rhombohedral Sr<sub>3</sub>SbFeO<sub>6</sub> in R-3c, no. 167 by PBE+U -> maximum local spin moment 3.740 μ_B
trigonal ScGaN<sub>2</sub> in P3m1, no. 156, in the GaAlN<sub>2</sub> lattice by DFT-PBE (remark: without LO-TO splitting) -> highest phonon wavenumber at q = 0 (without LO–TO splitting) 739 1/cm
monoclinic Ta<sub>3</sub>HfSi<sub>4</sub> in Pm, no. 6 by DFT-r2SCAN (remark: doubtful: it includes the strain energy of another functional's geometry) -> formation energy per atom -0.52 eV per atom
Ti4MoN5 in R-3m, +2% biaxial strain in the (0001) plane, other dimensions held by DFT-PBE -> mean in-plane stress (negative in compression) 12.05 GPa
hexagonal Hg<sub>2</sub>Na<sub>2</sub>CTe in P-6m2, no. 187, in the Na<sub>2</sub>Hg<sub>2</sub>CSe lattice by DFT (LDA) (remark: doubtful) -> average DOS within approximately ±0.2 eV of the Fermi level 0.223 states/eV per atom
rhombohedral AsAlO<sub>3</sub> in R3m, no. 160, at a pressure of 1.5 GPa by DFT-PBE -> V/N 11.5 A^3/atom
tetragonal SnSiO<sub>4</sub> in I4<sub>1</sub>md, no. 109, +2.4% biaxial (001) strain at constant perpendicular cell length by DFT-r2SCAN -> orientationally averaged effective hole mass (harmonic average) 1.534 m₀, strain-induced change in total energy 13.80 meV atom⁻¹, mean in-plane stress (negative in compression) 9.085 GPa
C54 titanium disilicide, +2.4% (001) biaxial strain by MACE-MPA-0 (machine-learned potential) -> strain-induced change in total energy 13.38 meV atom⁻¹, mean in-plane stress (negative in compression) 6.348 GPa
diamond-cubic germanium by BLYP -> V/N 26.0 A^3/atom [expt.: volume 22.64 Å³/atom (298 K, diffraction)]
cubic GaPtMn in F-43m, no. 216, in the MnPtSb lattice by DFT-r2SCAN -> softest optical mode frequency at q = 0 (negative if unstable) 110.3 1/cm
hexagonal VCrS<sub>4</sub> in P-6m2, no. 187 by DFT-PBEsol -> net magnetic moment μ 0.04 μ_B/atom
ScPb2TaO6 in Amm2 by PET-OMat-S (machine-learned potential) -> V/N 14.2 A^3/atom
trigonal Ge<sub>2</sub>SbGaS<sub>5</sub> in P3m1, no. 156 by rev-vdW-DF2 -> computed band gap 0.26 eV
rhombohedral RbCsClI in R3m, no. 160 by DFT-PBE (remark: without LO-TO splitting) -> highest phonon wavenumber at q = 0 (without LO–TO splitting) 101 1/cm
monoclinic AgY<sub>2</sub>KO<sub>4</sub> in C2/m, no. 12 by revPBE -> computed direct band gap 2.673 eV
trigonal Hg<sub>4</sub>S<sub>3</sub>Se in P3m1, no. 156 by LDA+U -> V/N 25.5 A^3/atom
CoNi3O4 in Cmmm by DFT-PBE -> V/N 9.5 A^3/atom
trigonal VTiHfN<sub>3</sub> in P3m1, no. 156 by WC -> average DOS within approximately ±0.2 eV of the Fermi level 0.495 states/eV per atom
orthorhombic NiCoSi<sub>2</sub> in Pmn2<sub>1</sub>, no. 31, +1% (100) biaxial strain by PET-OMat-S (machine-learned potential) -> strain-induced change in total energy 1.171 meV atom⁻¹, mean in-plane stress (negative in compression) 1.695 GPa
orthorhombic WTi in Cmmm, no. 65 by DFT-PBE -> V/N 16.1 A^3/atom
orthorhombic MoTiSi<sub>2</sub> in Pmm2, no. 25, +0.75% (001) biaxial strain by MACE-MPA-0 (machine-learned potential) (remark: doubtful: it relaxed to a cell whose proportions differ from the given one's by over 8%) -> V/N 14.4 A^3/atom
rhombohedral Fe<sub>2</sub>MnSi in R-3m, no. 166, -0.75% (11-20) biaxial strain by DFT-PBE (remark: doubtful) -> net magnetic moment μ 0.00 μ_B/atom [expt.: unstrained Fe2MnSi (Fm-3m): saturation moment per atom 0.55 μB (polycrystal, 3 K, vibrating sample magnetometry)]
tetragonal Sn<sub>2</sub>LaKS<sub>6</sub> in P4/mmm, no. 123 by PET-OMAD-S (machine-learned potential) -> V/N 24.7 A^3/atom
hexagonal InMo<sub>3</sub>Te<sub>3</sub> in P6<sub>3</sub>/m, no. 176, -3% (0001) biaxial strain by DFT-r2SCAN -> strain-induced change in total energy 8.980 meV atom⁻¹, mean in-plane stress (negative in compression) -1.951 GPa
wurtzite InP in P63mc, +1% biaxial strain in the (0001) plane by GFN1-xTB (tight binding) (remark: without LO-TO splitting) -> highest phonon wavenumber at q = 0 (without LO–TO splitting) 331 1/cm [expt.: unstrained InP (zinc blende, F-43m): highest zone-centre phonon 305 cm⁻¹ (single crystal, 300 K, Raman scattering)]
beta-Fe2PO5 in I41/amd, +2% biaxial strain in the (001) plane by MACE-MPA-0 (machine-learned potential) -> V/N 11.9 A^3/atom [expt.: unstrained Fe2PO5 (I41/amd): volume 11.08 Å³/atom (293 K, diffraction)]
hcp Li in P63/mmc, +3.6% shear strain between [11-20] and [1-100] by MEAM (force field) -> softest optical mode frequency at q = 0 (negative if unstable) 116.8 1/cm
Al6N5P in Cm by MACE-MPA-0 (machine-learned potential) -> formation energy per atom -1.18 eV per atom
VHfSiGeTe<sub>8</sub>, nanosheet by DFT-PBEsol -> net magnetic moment μ 0.08 μ_B/atom
hexagonal IrScAs in P-62m, no. 189 by DFT (LDA) -> formation energy per atom -1.04 eV per atom
monoclinic BiSbTe<sub>3</sub> in C2, no. 5 by DFT-PBE -> a 11.50 Å, lattice constant b 8.309 Å, cell parameter along the c axis 7.780 Å, theoretical density 6.646 g cm⁻³, ⟨d<sub>NN</sub>⟩ 2.929 Å, β angle of the conventional unit cell 106.5 °
Hg6SeS2Te3 in P31m by Stillinger-Weber (force field) -> V/N 29.6 A^3/atom